First-principles data

Q: What does PET-MAD-S 1.6 (machine-learned potential) give for tetragonal CrTeO6 (P4mm, no. 99) (pressure: 10 GPa)?
A: The volume is 12 Å³ per atom.

Task: estimate the GGA-PBEsol result for tetragonal Sn3SeTe2 (I4/mmm, no. 139).
Answer: volume 30 Å³ per atom

Q: What does r²SCAN give for Zn2SiGeP4 (Pc) (+3.6% biaxial strain in the (010) plane)?
A: The volume is 20 Å³ per atom.

Q: What does GGA-PBE give for FeAl (Pm-3m)?
A: The volume is 12 Å³ per atom.
Measurements on FeAl (Pm-3m) find a volume of 12.32 Å³/atom (diffraction).

Q: What does GGA-PBEsol give for rhombohedral BAlNP (R3m, no. 160)?
A: The volume is 11 Å³ per atom.

Q: What does PET-OMat-S (machine-learned potential) give for hexagonal ZnSe?
A: The volume is 24 Å³ per atom.
Experiment gives it a volume of 22.39 Å³/atom (diffraction).

Task: estimate the AM05 result for monoclinic Ta3NiSi4 (Pm, no. 6).
Answer: volume 14 Å³ per atom

Task: estimate the PET-OMAD-S (machine-learned potential) result for rhombohedral CdHgSSe (R3m, no. 160) (ε_[0001] = +1.6%, uniaxial).
Answer: volume 27 Å³ per atom

Task: estimate the GGA-PBEsol result for HfSi5C6 (P3m1).
Answer: volume 11 Å³ per atom

Q: What does MACE-MPA-0 (machine-learned potential) give for MnFePdNi5 (Immm)?
A: The volume is 12 Å³ per atom.

Q: What does MACE-MPA-0+D3(BJ) (machine-learned potential) give for YAlO3 (C2/m)?
A: The volume is 11 Å³ per atom.
When YAlO3 (P63/mmc) is measured, the volume is 12.34 Å³/atom (diffraction).

Task: estimate the GGA-PBE result for Mg2SnZn2O5 (R3m).
Answer: volume 13 Å³ per atom

Q: What does revPBE give for monoclinic Pt3NiSi4 (Pm, no. 6)?
A: The volume is 15 Å³ per atom.

Task: estimate the CHGNet 0.3.0 (machine-learned potential) result for wüstite (FeO) (ε_[111] = +4.5%, uniaxial).
Answer: volume 11 Å³ per atom
In experiments on unstrained FeO (Fm-3m), the volume is 10.12 Å³/atom (298 K, diffraction).

Task: estimate the MACE-MPA-0 (machine-learned potential) result for tetragonal SrAl2ZrO6 (P4/mmm, no. 123).
Answer: volume 10 Å³ per atom

Q: What does vdW-DF2 give for cubic MgCNi3 (Pm-3m, no. 221)?
A: The volume is 12 Å³ per atom.

Q: What does PBE+D3(BJ) give for tetragonal PbBi2Nb2O9 (I4/mmm, no. 139) (pressure: 16 GPa)?
A: The volume is 12 Å³ per atom.
Measurements on PbBi2Nb2O9 (I4/mmm) at ambient pressure find a volume of 13.78 Å³/atom (diffraction).

Q: What does GGA-PBE give for tetragonal BaNiS2 (P4/nmm, no. 129)?
A: The volume is 22 Å³ per atom.
In experiments on it, the volume is 21.82 Å³/atom (diffraction).

Task: estimate the GGA-PBEsol result for trigonal GeSiCSn (P3m1, no. 156) (pressure: 8 GPa).
Answer: volume 17 Å³ per atom

Q: What does vdW-DF-cx give for zinc-blende InP (F-43m)?
A: The volume is 26 Å³ per atom.
In the lab, it shows a volume of 25.03 Å³/atom (diffraction).

Q: What does PBE+U give for orthorhombic Gd2Pd3Si5 (Ibam, no. 72)?
A: The volume is 17 Å³ per atom.

Task: estimate the GGA-PBEsol result for trigonal Ga2AlPAs2 (P3m1, no. 156).
Answer: volume 22 Å³ per atom

Q: What does PBE+D3(BJ) give for monoclinic GaAl2B3N6 (Cm, no. 8) (ε_[010] = +1.5%, uniaxial)?
A: The volume is 9 Å³ per atom.

Task: estimate the LDA result for β-HgS (F-43m, no. 216).
Answer: volume 25 Å³ per atom
Experiment gives HgS (F-43m) a volume of 25.05 Å³/atom (diffraction).

Task: estimate the r²SCAN result for trigonal SnSiC2 (P3m1, no. 156).
Answer: volume 14 Å³ per atom

Q: What does GGA-PBEsol give for layered Li2MnO3 (ε_[100] = +0.75%, uniaxial) (remark: not the ground state)?
A: The volume is 8 Å³ per atom.
As measured, unstrained Li2MnO3 (C2/m) has a volume of 8.32 Å³/atom (diffraction).

Q: What does GFN1-xTB (tight binding) give for NbWS3Se (P3m1) (+1.2% biaxial strain in the (0001) plane)?
A: The volume is 17 Å³ per atom.

Q: What does CHGNet 0.3.0 (machine-learned potential) give for SrSnNbTiO6 (F-43m) (at 5 GPa)?
A: The volume is 13 Å³ per atom.

Q: What does GGA-PBE give for BaCa2F6 (P-3m1)?
A: The volume is 16 Å³ per atom.

Task: estimate the GGA-PBEsol result for Sn2GeSi (Pmm2).
Answer: volume 28 Å³ per atom

Task: estimate the PET-OMat-S (machine-learned potential) result for ReP2 (P63/mmc).
Answer: volume 16 Å³ per atom

Q: What does MEAM (force field) give for rhombohedral Co3Cu4 (R-3m, no. 166) (+3% (0001) biaxial strain)?
A: The volume is 12 Å³ per atom.